Computed values

[DFT-HSE06] cubic HgIr2S4 [Fd-3m]: calculated band gap = 1.92 eV
[DFT-HSE06] rhombohedral ZnSiF6 [R-3]: calculated least direct gap = 8.85 eV
[r2SCANh] tetragonal RaCu16Hg7Ge8S32 [P-42m]: net moment = 0.00 μB/atom
[DFT-HSE06] ZnAl2O4 spinel [Fd-3m]: calculated band gap = 6.04 eV
[DFT-r2SCAN] jadeite (NaAlSi2O6) [C2/c]: bulk modulus = 139 GPa; vs expt.: bulk modulus 134 GPa (single crystal, high-pressure single-crystal X-ray diffraction)
[DFT-r2SCAN] Hf2Ni [I4/mcm], (332) surface, no spin: work function = 3.98 eV
[DFT-r2SCAN] tetragonal LuOI [P4/nmm]: bulk modulus = 29 GPa
[DFT-r2SCAN] orthorhombic Ba3Ge2Si2Se [Pnma]: volume = 32.2 Å³/atom
[DFT-HSE06] orthorhombic EuICl [Pmmn]: calculated band gap = 3.41 eV
[r2SCAN+rVV10] ZnGaSbTe [Pmm2]: volume = 28.5 Å³/atom
[r2SCAN+U+rVV10] (110)-oriented monoclinic CuSe2O5 surface [C2/c]: surface energy = 0.35 J/m2
[DFT-HSE06] orthorhombic ScInSiO5 [Pnma]: calculated least direct gap = 4.97 eV, calculated band gap with spin-orbit coupling = 4.74 eV, density = 5.24 g/cm³, energy above competing phases = 121 meV/atom
[DFT-HSE06] monoclinic AgAl5Te2Se6 [P2]: calculated band gap = 2.16 eV
[BEEF-vdW against the same mixture relaxed again] monoclinic HfTi2N3 [C2/m], compare: mixture: energy in BEEF-vdW above the mixture of its competing phases = 29 meV per atom
[DFT-HSE06] trigonal La2O2Se [P-3m1]: calculated band gap = 3.38 eV
[DFT-r2SCAN] orthorhombic perovskite ScVO3: energy of formation = -3.23 eV/atom